DFT results

HSE06 predicts that Ti2N2O [Fmmm, #69] has a calculated band gap of 1.75 eV.
r2SCAN+D3(BJ) predicts that K3YNb2O8 [P-3m1] has an energy of formation of -2.86 eV per atom.
r2SCAN predicts that AuZn5 [P-62m, #189] (-1.5% (0001) biaxial strain) has a strain normal to the (0001) plane of 1.602 %.
rigid-ion Morse (force field) predicts that CaZn3O4 [P-43m, #215] has a longitudinal speed of sound in a polycrystal of 5.630 km/s, a transverse speed of sound in a polycrystal of 2.039 km/s and an elastic Debye temperature of 292.4 K.
rVV10 predicts that GeAlSbSe [P3m1] has an elastic constant C13 of 16.96 GPa, an elastic constant C33 of 28.81 GPa, an elastic constant C44 of 10.72 GPa and a Poisson's ratio (Hill average) of 0.264.
LDA predicts that NiCu2In [P4/mmm, #123] has a density of states within about 0.2 eV of the Fermi level of 0.458 states/eV per atom and a mean Fermi velocity of 6.232 10⁵ m/s.
r2SCAN+D3(BJ) gives Lu2O2Se [P-3m1] (remark: doubtful: it includes the strain energy of another functional's geometry) an energy of formation of -3.41 eV per atom.
LDA predicts that In2SnPb [I-4m2, #119] (+2% axial strain in the [010] direction) has a density of states within about 0.2 eV of the Fermi level of 0.503 states/eV per atom and a uniaxial stress, positive in tension of 0.281 GPa.
r2SCAN predicts that HfNi2B2 [Fmmm, #69] has a volume of 10.1 Å³ per atom.
PBEsol predicts that ZrAu4 [I4/m, #87] (lattice parameters set to TiAu4 values) has a lowest optical phonon at the zone centre (negative if imaginary) of 94.13 cm⁻¹.
PET-MAD-S 1.6 (machine-learned potential) predicts that Rb2MgCl4 [I4/mmm, #139] has a volume of 28.9 Å³ per atom.
r2SCAN predicts that BeZnSeTe [P3m1, #156] has a mean lattice thermal conductivity at 300 K of 20.08 W/(m K), a lattice thermal conductivity across the c axis at 300 K of 21.67 W/(m K), a lattice thermal conductivity along the c axis at 300 K of 16.89 W/(m K) and a mean lattice thermal conductivity at 300 K with a single isotope of each element of 21.94 W/(m K).
PET-MAD-S 1.6 (machine-learned potential) predicts that V2MoAl [Ama2, #40] has a bulk modulus of 166 GPa.
MACE-MPA-0+D3(BJ) (machine-learned potential) gives Zn5OSe4 [I-4m2] (remark: without LO-TO splitting) a top optical phonon of 362 cm⁻¹.
HSE06 gives Sn5Se6 [C2/m] a density of states within about 0.4 eV of the Fermi level of 0.338 states/eV per atom.
CHGNet 0.3.0 (machine-learned potential) predicts that Mg3ZnSe4 [Amm2] has a volume of 27.3 Å³ per atom.
GLLB-SC predicts that ordered Ba0.5Ca0.5Te [P4/mmm, #123] (lattice parameters set to SrCaTe2 values) has a calculated smallest direct gap of 2.658 eV.
PBEsol gives CaCdAsH [P6_3mc, #186] (+1.5% axial strain in the [11-20] direction) (remark: doubtful) a static permittivity of 17.0.
PET-MAD-S 1.6+D3(BJ) (machine-learned potential) predicts that ordered In0.5Ga0.5I3 [C2, #5] has a volume of 36.8 Å³ per atom.
MACE-MPA-0 (machine-learned potential) gives Al4P3As [R-3m] a bulk modulus of 94 GPa.
HSE06 gives AgInGa4S4Se4 [P-42m, #111] a calculated band gap of 1.32 eV.
r2SCAN+rVV10 gives LaNiAl4Ge2 [R-3m] (+1% biaxial strain in the (0001) plane) a density of states within about 0.2 eV of the Fermi level of 0.206 states/eV per atom, an energy relative to the unstrained cell of 2.405 meV/atom and a mean in-plane stress, positive in tension of 1.945 GPa.
SG4 predicts that Mg3Pt2In [P4/mmm, #123] has a bulk modulus of 82 GPa.
LAK predicts that CuTlSe2 [P-4m2, #115] (remark: doubtful: it includes the strain energy of another functional's geometry) has an energy of formation of -0.27 eV per atom. Experiment gives CuTlSe2 (I-42d) a formation enthalpy of -0.254 eV per atom (at 298 K, by electromotive force measurements).